First-principles data

[PBE] KSbO3 in R-3: calculated smallest direct gap = 2.823 eV
[PBEsol] Li2SrTa2O7 in I4/mmm, on the lattice of Li2CaTa2O7: mean electron mass = 0.41 electron masses
[PBEsol] 3C-SiC in F-43m: density = 3.221 g/cm³, mean distance to the nearest neighbour = 1.887 Å, lattice constant a = 4.357 Å, shortest distance from Si to another atom = 1.887 Å [expt.: density = 3.2 g/cm³ (cubic, 298 K), a = 4.36 Å (β, cubic, 300 K)]
[PBE] MoCaBa2O6 in Fm-3m: volume = 15.1 Å³ per atom [expt.: volume = 14.71 Å³/atom (diffraction)]
[PBEsol] AlGa2ScO6 in R3, applied [11-20]–[1-100] shear of +3.6%: calculated band gap = 3.70 eV
[r²SCAN] C54-TiSi2: volume = 14.0 Å³ per atom [expt.: volume = 14.14 Å³/atom (diffraction)]
[PBE+D3(BJ)] W3NbS4Se4 in P-6m2: energy of formation = -0.79 eV per atom
[PBE] AlInO3 in R3m, under uniaxial strain of -0.8% in the [0001] direction: energy relative to the unstrained cell = 0.582 meV/atom, uniaxial stress, positive in tension = -1.872 GPa
[PET-OMAD-S (machine-learned potential)] Ga3N2P in P3m1, (0001) plane strained biaxially by -1%: volume = 13.7 Å³ per atom
[r²SCAN] BaCaTi2O6 in Amm2, on the lattice of BaSrTi2O6: hole mass (harmonic mean over directions) = 1.253 m_e
[LDA] PbSnSTe in R3m: volume = 28.0 Å³ per atom
[PBE] TiAs in P6_3/mmc, under uniaxial strain of -1.5% in the [1-100] direction: mean transverse strain = 0.439 %
[PBEsol] B2Al5P2As5 in R3m (remark: doubtful: it includes the strain energy of another functional's geometry): energy of formation = -0.19 eV per atom
[PBEsol] TaAlSe2Te2, nanosheet, -3% uniaxial strain along the shortest lattice vector: transverse strain in the plane = 0.674 %
[HSE06@PBE] HgBr in I4/mmm, ε = +1.6% along [100], all other strain components zero: calculated band gap = 2.79 eV
[PBEsol+D3] CsCdI2Br in Pmmm, +2.4% uniaxial strain along [010]: lowest optical phonon at the zone centre (negative if imaginary) = 35.20 cm⁻¹
[PET-OMAD-S+D3(BJ) (machine-learned potential)] Al2GaScN4 in P-42m: volume = 11.4 Å³ per atom
[LDA] Sn4Au in Ccce, under uniaxial strain of +1.2% in the [001] direction: density of states within about 0.2 eV of the Fermi level = 0.428 states/eV per atom, uniaxial stress, positive in tension = 0.881 GPa
[AM05] Li4AsH in I4_1/a, under uniaxial strain of -0.75% in the [001] direction: hole mass (harmonic mean over directions) = 0.960 m_e, energy relative to the unstrained cell = 0.214 meV/atom, uniaxial stress, positive in tension = -0.458 GPa
[SCAN] cubic perovskite RuSrO3 (remark: not the ground state): density of states within about 0.2 eV of the Fermi level = 0.232 states/eV per atom, spin polarisation near the Fermi level = -77.83 %, largest spin moment on one atom = 1.426 μB [expt.: RuSrO3 (Pnma): ordered moment = 1.4 μB (for Ru, neutron powder diffraction)]
[PBEsol] Co3Sn3Si in Cm, +2% biaxial strain in the (001) plane, other dimensions held: density of states within about 0.2 eV of the Fermi level = 0.635 states/eV per atom, energy relative to the unstrained cell = 10.73 meV/atom, mean in-plane stress, positive in tension = 5.109 GPa
[r²SCAN] AuAg2Bi2 in Cmce, +1.2% biaxial strain in the (100) plane: energy relative to the unstrained cell = 1.628 meV/atom, mean in-plane stress, positive in tension = 0.932 GPa
[PBEsol] NiIr3Ge2Si2 in Pm: mean distance from the Ir site to its 10 nearest neighbours = 2.650 Å
[MACE-MPA-0+D3(BJ) (machine-learned potential)] SnMgO2 in Imma: volume = 16.2 Å³ per atom